First-principles data

optPBE-vdW gives a Mg substitutional on Ag (next to 6 Ag and 6 Co) in Ag₃Co₅ in #1 (sublattice concentration 1/12) a density of states N(E) averaged over approximately E_F ± 0.4 eV of 1.097 states/eV per atom, a spin polarization near E_F of -70.99 %, a total spin moment per cell of 32.21 μ_B and a largest local magnetic moment (spin contribution) of 1.683 μ_B.

DFT (r2SCAN) predicts that a neutral Ge vacancy (next to 8 Ni) in CoNi6Ge4 in P3m1 (33-atom cell) has a density of states N(E) averaged over approximately E_F ± 0.4 eV of 0.620 states/eV per atom.

DFT (r2SCAN) predicts that the (010) surface of Y2PtSi in Amm2 (9.9 Å film) has a surface energy of 1.5 J m-2.

hybrid DFT (HSE06) gives the (001) surface of rock-salt GaTe in Fm-3m (17.4 Å film) a calculated bandgap energy of 0.0 eV. As measured, bulk GaTe (monoclinic layered, C2/m) has a band gap of 1.66 eV (photoluminescence).

DFT (r2SCAN) gives TaNb3Co12 in Im-3m a calculated bandgap energy of 0.0 eV.

DFT (r2SCAN) predicts that the (110) surface of MgIrRhAl in F-43m (4.3 Å film) has a mean NN distance of 2.563 Å, a film thickness (nucleus to nucleus) of 2.907 Å and a shortest interatomic contact of 2.498 Å.

PET-OMat-S (machine-learned potential) gives a neutral native N interstitial in Ti₈N₃O in #12 (36-atom supercell, elemental reference states) an energy of formation of -3.1 eV.

HISS predicts that the (101) surface of Sc2Cu2In in P4/mbm (12.3 Å film) has a work function of 3.3 eV.

DFT (r2SCAN) predicts that the Sn₂Rh₄YCa (112̄0) surface in #187 (film 4.4 angstroms in thickness) has a density of states N(E) averaged over approximately E_F ± 0.2 eV of 0.803 states/eV per atom.

DFT (r2SCAN) predicts that the (100) surface of In5P2AsSb2 in Imm2 (4.4 Å film) has a surface energy of 0.4 J m-2.

TASK gives the SnCa₂Te₃ (112̄0) surface in #164 (film 6.7 angstroms in thickness) a calculated minimum direct band gap of 0.847 eV.

DFT (r2SCAN) gives Co₈NbHf₂Sc in #160 a density of states N(E) averaged over approximately E_F ± 0.4 eV of 1.243 states/eV per atom.

DFT (r2SCAN) predicts that the La₃B₂N₄ (100) surface in #71 (film 3.6 angstroms in thickness) has a surface energy of 1.0 J m-2.

r²SCAN+D3(BJ) predicts that a sheet of HgGaTeI in P3m1 (3 layers) has a reciprocal of the direction-averaged inverse hole effective mass of 3.349 m₀.

DFT (r2SCAN) gives a neutral S vacancy (5-fold site) in La6YS8 in I4/mmm (30-atom cell, from the pure elements) an energy of formation of 5.2 eV.

DFT (r2SCAN) predicts that a Si substitutional on P (site 1 of 5) in Nb₅Ta₃P₈ in #1 (sublattice concentration 1/16) has a substitutional energy of 1.7 eV.

MACE-MPA-0 (machine-learned potential) predicts that Hg5Se2Te3 in Imm2 has a V/N of 35 Å^3/atom.

DFT-PBEsol gives a Zr substitutional on In in roquesite (InCuS₂) (sublattice concentration 1/8) (remark: doubtful: the moment doesn't fit the electron count, so bands are partly filled on this k-mesh) a calculated largest energy gap near the Fermi level of 0.223 eV and a calculated energy separation between the highest filled and lowest empty states of 0.000 eV. Experiment gives undoped InCuS2 (chalcopyrite, I-42d) a band gap of 1.55 eV (single crystal, 4.2 K, photoluminescence).

DFT (r2SCAN) predicts that the Hg₃CdTe₄ (112̄0) surface in #160 (film 11.5 angstroms in thickness) has an E_vac − E_CBM of 4.3 eV.

PET-OMat-S (machine-learned potential) predicts that GaRhRuZr in #216 has a V/N of 16 Å^3/atom.

r²SCAN+D3(BJ)-ATM predicts that a neutral Cs vacancy in Cs2Ag2HfSe4 in C222 (36-atom cell, from the pure elements) (remark: doubtful: it includes the strain energy of another functional's geometry) has an energy of formation of 3.7 eV.

DFT (r2SCAN) gives TaWSi4 in P4/mmm a density of states N(E) averaged over approximately E_F ± 0.2 eV of 0.196 states/eV per atom.

DFT-PBEsol predicts that the CdTl₂GeS₄ (001) surface in #121 (film 9.7 angstroms in thickness) has a surface energy of 0.8 J m-2.

DFT (r2SCAN) gives Cu₃VO₆ in #36 a net spin moment of 0.2 μB per atom.